DFT results

We ran MACE-MPA-0 (machine-learned potential) on Ni3IrHf4 in R-3m and found that its Hill shear modulus is 36.68 GPa, its VRH-averaged elastic modulus E is 102.2 GPa, its C11 is 210.4 GPa, its C12 is 138.5 GPa, its C13 is 129.8 GPa and its C33 is 220.2 GPa.
When ZrTi5S8 in Cmmm is calculated with MACE-MPA-0 (machine-learned potential), the volume is 17 Å3/atom.
We ran HSE06 on Ru2Bi3ScO9 in C2/m and found that its net spin moment is 0.1 μB per atom.
We ran v2-sregTM on Cu5Ni3 in P4mm (under uniaxial strain of +2% in the [110] direction, other dimensions fixed) and found that its DOS near EF (about ±0.2 eV) is 0.909 states/eV per atom.
When PdFe3 in Cmmm is calculated with EAM (force field), the volume is 12 Å3/atom. Experimentally, PdFe3 (Pm-3m) has a volume of 13.91 Å³/atom (diffraction).
When alpha-cristobalite SiO2 in P41212 is calculated with HSE06, the lowest zone-center optical phonon frequency (negative if imaginary) is 33.21 cm⁻¹.
We ran HSE06 on MgCa5Te5S in Cm (+1.5% equibiaxial strain in (100)) and found that its calculated lowest direct band-gap energy E_dir is 2.784 eV, its hole eff. mass (directional harmonic avg.) is 0.392 m₀, its E(ε) − E(0) is 3.038 meV atom⁻¹ and its mean in-plane stress (negative in compression) is 1.099 GPa.
We ran PET-OMat-S (machine-learned potential) on WNbTa6C4N4 in Fmm2 (ε_[010] = -1%, uniaxial) and found that its volume is 11 Å3/atom.